Calculated properties

We ran PBE+D2 on GaB3P4 (P-43m) and found that its theoretical widest gap in the density of states around E_F is 0.413 eV and its theoretical E_gap (HOMO-LUMO) is 0.413 eV. We ran PBEsol on a neutral La vacancy (site 1 of 2) in La2LuYO6 (Pm) (30-atom cell) and found that its theoretical widest gap in the density of states around E_F is 3.640 eV and its theoretical E_gap (HOMO-LUMO) is 0.033 eV. When GaAl4As3Sb2 (Cm) is calculated with LDA, the theoretical widest gap in the density of states around E_F is 0.601 eV and the theoretical E_gap (HOMO-LUMO) is 0.601 eV. When ZrSSe (#156) is calculated with HSE06, the theoretical widest gap in the density of states around E_F is 0.911 eV and the theoretical E_gap (HOMO-LUMO) is 0.911 eV. In experiments on ZrSSe (P-3m1), the band gap is 1.46 eV (single crystal, n-type, approximate). When Ta substituting for Zr in cubic SrZrO3 (Pm-3m) (1 in 8) is calculated with LDA, the theoretical widest gap in the density of states around E_F is 3.127 eV and the theoretical E_gap (HOMO-LUMO) is 0.000 eV. When neutral antisite arsenic on the phosphorus sublattice (As_P) in GaAl2P2As (#44) (30 atoms per supercell) is calculated with HSE06@PBE, the theoretical widest gap in the density of states around E_F is 2.080 eV and the theoretical E_gap (HOMO-LUMO) is 2.080 eV. We ran HSE06@PBE on cadmium zinc telluride (CdZn5Te6) (#1) and found that its theoretical widest gap in the density of states around E_F is 1.831 eV and its theoretical E_gap (HOMO-LUMO) is 1.831 eV. We ran PW91 on a neutral vacant titanium site (Va_Ti) in rutile (TiO2) (24 atoms per supercell) and found that its theoretical widest gap in the density of states around E_F is 1.565 eV and its theoretical E_gap (HOMO-LUMO) is 0.140 eV. As measured, undoped TiO2 (rutile, P42/mnm) has a band gap of 3.03 eV (direct forbidden). We ran r²SCAN+rVV10 on tin at the antimony position (Sn_Sb) in Na3SbSeS3 (#160) (1 in every 4 substituted) and found that its theoretical widest gap in the density of states around E_F is 2.060 eV and its theoretical E_gap (HOMO-LUMO) is 0.000 eV. We ran LDA on a neutral vacant zinc site (Va_Zn) in chalcopyrite-type ZnSiP2 (32 atoms per supercell) and found that its theoretical widest gap in the density of states around E_F is 1.142 eV and its theoretical E_gap (HOMO-LUMO) is 0.000 eV. In the lab, undoped ZnSiP2 (chalcopyrite, I-42d) shows a band gap of 2.05 eV (single crystal, 298 K, approximate value). We ran HSE06 on C (#227) and found that its theoretical widest gap in the density of states around E_F is 5.308 eV and its theoretical E_gap (HOMO-LUMO) is 5.308 eV. When it is measured, the band gap is 5.3 eV (diamond, 300 K). When nitrogen at the oxygen position (N_O) (4-fold site) in CsSbP2O8 (#147) (12.5% N-doped) is calculated with PBEsol, the theoretical widest gap in the density of states around E_F is 2.795 eV and the theoretical E_gap (HOMO-LUMO) is 0.000 eV. We ran LDA on a neutral In-on-Ga antisite in InGaAl2O6 (R3) (40-atom cell) and found that its theoretical widest gap in the density of states around E_F is 2.943 eV and its theoretical E_gap (HOMO-LUMO) is 2.943 eV. When Be3ZnO3Se (Pm) is calculated with LDA (remark: doubtful), the theoretical widest gap in the density of states around E_F is 0.964 eV. We ran PBEsol on neutral antisite silicon on the nitrogen sublattice (Si_N) in willemite-II Si3N4 (#220) (28 atoms per supercell) and found that its theoretical widest gap in the density of states around E_F is 1.788 eV and its theoretical E_gap (HOMO-LUMO) is 0.215 eV. Measurements on undoped Si3N4 (amorphous) find a band gap of 5.0 eV (approximate value). We ran PBE on silicon at the aluminum position (Si_Al) in gallium aluminum oxide (Ga3AlO6) (#146) (1 in every 4 substituted) and found that its theoretical widest gap in the density of states around E_F is 2.707 eV and its theoretical E_gap (HOMO-LUMO) is 0.000 eV. Experiment gives Al0.5Ga1.5O3 (alloy, monoclinic beta, C2/m) a band gap of 5.15 eV (film, XPS energy loss onset).